{"compound": "Y₃K₃Sb₄", "space_group": "I4̄3d, cubic", "method": "r²SCAN", "density [g/cm³]": 3.90, "energy above competing phases [meV/atom]": 446, "cohesive energy [eV/atom]": 3.13}
{"compound": "TiO₂", "space_group": "P6₃/mmc, hexagonal", "method": "GGA-PBE", "formation energy [eV/atom]": -3.0, "experimental value": "TiO2 (phase not stated): formation enthalpy -944.7 kJ/mol, or -3.264 eV/atom (298 K)"}
{"compound": "ReLaN₃", "space_group": "R3̄c, rhombohedral", "method": "r²SCAN", "bulk modulus [GPa]": 267}
{"compound": "BaCl2·2H2O", "space_group": "P4/nmm", "method": "HSE", "calculated band gap [eV]": 6.2}
{"compound": "Ni5Be5P", "space_group": "R3m", "method": "r²SCAN", "density [g/cm³]": 6.13, "cohesive energy [eV/atom]": 4.50, "states at Fermi level [per eV per atom]": 0.458}
{"compound": "VLiK₂O₄", "space_group": "I4̄, tetragonal", "method": "r²SCAN", "density [g/cm³]": 2.77, "energy above competing phases [meV/atom]": 28, "cohesive energy [eV/atom]": 4.84}
{"compound": "Bi2TeO6", "space_group": "P21/c", "method": "r²SCAN", "net magnetic moment [μB/atom]": 0.0}
{"compound": "Li3PtH6", "space_group": "R-3c", "method": "r²SCAN", "volume [Å³/atom]": 9}
{"compound": "Mn₆Na₅Sb₄As₂", "space_group": "Cmm2, orthorhombic", "method": "r²SCAN", "density [g/cm³]": 4.38, "energy above competing phases [meV/atom]": 50, "cohesive energy [eV/atom]": 2.88, "states at Fermi level [per eV per atom]": 0.29}
{"compound": "NiTiSi", "space_group": "P6̄2m, hexagonal", "method": "r²SCAN", "shear modulus [GPa]": 109, "Young's modulus [GPa]": 273}
{"compound": "Ni₂La₂I", "space_group": "P6₃/mmc, hexagonal", "method": "r²SCAN+rVV10", "formation energy [eV/atom]": -0.8}
{"compound": "CaCoH3", "space_group": "Pm-3m", "method": "r²SCAN", "largest atomic moment [μB]": 1.41, "magnetisation [T]": 0.00, "lead of parallel spins over the best other order [meV per magnetic atom]": -329}
{"compound": "Rb₂S₂", "space_group": "Immm, orthorhombic", "method": "r²SCAN+rVV10", "formation energy [eV/atom]": -1.1}
{"compound": "CaNi2Si2", "space_group": "I4/mmm", "method": "r²SCAN", "net magnetic moment [μB/atom]": 0.0}
{"compound": "BaC₂", "space_group": "Pa3̄, cubic", "method": "GGA-PBE", "volume [Å³/atom]": 23}
{"compound": "KTiF4", "space_group": "Cmcm", "method": "r²SCAN", "formation energy [eV/atom]": -3.5}
{"compound": "NiAuF6", "space_group": "R-3", "system": "element: F, temperature: 600, vacancies: 2", "method": "PET-OMat, by classical dynamics", "remark": "an upper limit", "log10 of F's tracer diffusion coefficient (or its upper limit) at 600 K with 2% of its sites empty, in dynamics under a universal potential [cm²/s]": -7.03, "log10 of F's ionic conductivity (or its upper limit) at 600 K with 2% of its sites empty, in dynamics under a universal potential [S/cm]": -2.11}
{"compound": "rock-salt MgS", "space_group": "Fm-3m", "method": "r²SCAN+rVV10", "formation energy [eV/atom]": -1.7, "experimental value": "formation enthalpy -346 kJ/mol (298.15 K)"}
{"compound": "KThTa2N5", "space_group": "P4/mmm", "method": "HSE", "calculated band gap [eV]": 0.4}
{"compound": "Be₂CaSi₂", "space_group": "I4/mmm, tetragonal", "system": "non-spin-polarized", "method": "r²SCAN", "shear modulus [GPa]": 33, "Young's modulus [GPa]": 88}
{"compound": "Co₂TeO₆", "space_group": "P3̄1c, trigonal", "method": "r²SCAN+U", "formation energy [eV/atom]": -1.1}
{"compound": "Be3BC", "space_group": "R-3m", "method": "r²SCAN+rVV10", "density [g/cm³]": 2.43, "cohesive energy [eV/atom]": 5.23, "states at Fermi level [per eV per atom]": 0.026}
{"compound": "RbTlAc2Te4", "space_group": "R-3m", "method": "HSE", "calculated least direct gap [eV]": 2.72}
{"compound": "Ta6Cu5Al5Si2", "space_group": "C2/m", "method": "GGA-PBE", "net magnetic moment [μB/atom]": 0.0}
{"compound": "V₂CrO₆", "space_group": "P4₂/mnm, tetragonal", "method": "GGA-PBE", "shear modulus [GPa]": 101, "Young's modulus [GPa]": 253}
{"compound": "VInBr₃", "space_group": "Cmcm, orthorhombic", "method": "r²SCAN+rVV10", "lead of parallel spins over the best other order [meV per magnetic atom]": -126.5}
{"compound": "PtCs₂C₂", "space_group": "P3̄m1, trigonal", "method": "r²SCAN", "volume [Å³/atom]": 29, "experimental value": "volume 28.71 Å³/atom (diffraction)"}
{"compound": "CoMn", "space_group": "P4/mmm, tetragonal", "method": "GGA-PBE", "density [g/cm³]": 8.58, "energy above competing phases [meV/atom]": -63, "cohesive energy [eV/atom]": 4.54, "states at Fermi level [per eV per atom]": 0.64}
{"compound": "BiLi₃O₄", "space_group": "I4/mmm, tetragonal", "method": "r²SCAN", "energy above competing phases [meV/atom]": 19}
{"compound": "Zn₂AgCu", "space_group": "I4/mmm, tetragonal", "method": "r²SCAN", "net magnetic moment [μB/atom]": 0.0}
{"compound": "PtPdCuS₃", "space_group": "Imm2, orthorhombic", "system": "compare: mixture", "method": "DFT-LDA", "volume in LDA [Å³ per atom]": 17.35, "formation energy in LDA [eV per atom]": -0.381}
{"compound": "ReCl₄", "space_group": "P2/c, monoclinic", "method": "r²SCAN+rVV10", "formation energy [eV/atom]": -0.9}